r²SCAN predicts that CsKNaAlH$_{6}$ [F$\bar{4}$3m, #216] has a formation energy of -0.32 eV per atom.
HSE predicts that rhombohedral aluminium carbide(11$\bar{2}$0) (6.7 Å thick film) has an ionization potential of 5.24 eV.
GGA-PBEsol gives ScGa3O6 [R3] a mean electron effective mass of 0.32 electron masses.
In experiments on ZnS (F-43m), the volume is 19.09 Å³/atom (diffraction). PET-OMat-S (machine-learned potential) gives zinc-blende ZnS a volume of 20.2 Å³ per atom.
GGA-PBE predicts that Li$_{2}$MnFeAs$_{2}$O$_{8}$ [Pmc2$_{1}$, #26] (remark: not the ground state) has a volume of 11.7 Å³ per atom.
SevenNet-0+D3(BJ) (machine-learned potential) predicts that neutral Vac$_{\mathrm{S}}$ (site 2 of 5) in W$_{4}$S$_{5}$Se$_{3}$ [Pm, #6] (24-atom supercell, elemental reference states) has a formation energy of 3.76 eV.
r²SCAN gives Ni$_{2}$AuAg [C2/m, #12] (remark: doubtful: it includes the strain energy of another functional's geometry) a formation energy of 0.26 eV per atom.
vdW-DF-C09 predicts that Si substituting for Al (6-fold site) in theta-Al2O3 [C2/m] (1 in 12) (remark: doubtful: it includes the strain energy of another functional's geometry) has a substitution energy of 4.54 eV.